DFT results

crystal	space group	case	functional	average volume per atom [A^3/atom]	experiment
orthorhombic Au4PbSnP4	Amm2	biaxially strained by -1.5% in the (001) plane	r2SCAN	20.5	-
cubic carbon	Fd-3m	biaxially strained by +3% in the (110) plane	PBE	6.0	unstrained C (Fd-3m): volume = 5.67 Å³/atom (diffraction)
orthorhombic ZrTiNbN3	Imm2	under uniaxial strain of -0.75% in the [100] direction	PET-OMAD-S (machine-learned potential)	10.5	-
trigonal ordered HfS1.2Se0.8	P3m1	biaxially strained by -2% in the (0001) plane	SevenNet-0+D3(BJ) (machine-learned potential)	21.7	-
zinc telluride	-	-	PET-MAD-S 1.6 (machine-learned potential)	28.5	volume = 28.08 Å³/atom (diffraction)
orthorhombic MnFePtNi	Pmmm	under uniaxial strain of -1.5% in the [001] direction	PBEsol	12.2	-
Ga8P3As2Sb3	Pm	+2.4% biaxial strain in the (100) plane	PBE	25.7	-
α-Si3N4	P31c	-	LDA	10.3	volume = 10.49 Å³/atom (diffraction)